Simulation summary

r2SCAN gives AlBi2In (P3m1, trigonal) a volume of 35.5 Å³/atom.
PBE+D3(BJ) gives BiSb3SeTe5 (Cm, monoclinic) an energy of formation of -0.13 eV/atom.
SevenNet-l3i5 (machine-learned potential) predicts that Ce2O6Ti (P-3m1, trigonal) has a lowest optical phonon at the zone centre (negative if imaginary) of -243.3 cm⁻¹.
TPSS predicts that cubic perovskite strontium zirconium oxide (+3% biaxial strain in the (111) plane, other dimensions held) has a hole mass (harmonic mean over directions) of 1.341 m_e.
PBE+D3(BJ) gives MoSe2Te2W (P-6m2, hexagonal) (+1.2% biaxial strain in the (0001) plane) a volume of 22.2 Å³/atom.
PBE gives HgZnSSe (R3m) (+3% biaxial strain in the (0001) plane, other dimensions held) a lowest optical phonon at the zone centre (negative if imaginary) of 38.25 cm⁻¹.
r²SCAN+D3(BJ) gives Hf3Se8Ta2Te2 (P3m1, trigonal) (at 1.5 GPa) a volume of 23.8 Å³/atom.
PBEsol gives Al3Ga (Cmmm, orthorhombic) a lowest optical phonon at the zone centre (negative if imaginary) of 82.88 cm⁻¹.
WC predicts that BaCd2P2 (P-3m1, trigonal) (+1% biaxial strain in the (11-20) plane, other dimensions held) has a calculated band gap of 0.43 eV. When unstrained BaCd2P2 (P-3m1) is measured, the band gap is 1.46 eV (powder, photoluminescence).
SCAN predicts that GeHgLi4O4 (C2/m, monoclinic) (remark: doubtful: it includes the strain energy of another functional's geometry) has an energy of formation of -1.45 eV/atom.
r2SCAN gives half-Heusler CoMnSb (remark: doubtful) a density of states within about 0.2 eV of the Fermi level of 0.643 states/eV per atom, a mean Fermi velocity of 3.425 10⁵ m/s, a spin polarisation near the Fermi level of 63.81 % and a largest spin moment on one atom of 3.752 μB.
r2SCAN gives Nb2GaC MAX phase (P63/mmc) a bulk modulus of 189 GPa.
PBE+U gives F6GaNiRb (Imma, orthorhombic) a lattice constant a of 7.253 Å, a lattice constant b of 7.388 Å and a lattice constant c of 10.33 Å.
PBE gives GaAs (P63/mmc) a bulk modulus of 69 GPa. Experiment gives GaAs (zincblende, F-43m) a bulk modulus of 74.8 GPa.
EAM (force field) gives Co3Fe (Pmm2, orthorhombic) (-3% biaxial strain in the (010) plane, other dimensions held) an energy relative to the unstrained cell of 27.96 meV/atom and a mean in-plane stress, positive in tension of -14.78 GPa.
PBE gives Hg3S2Se (P3m1, trigonal) a calculated band gap of 0.00 eV.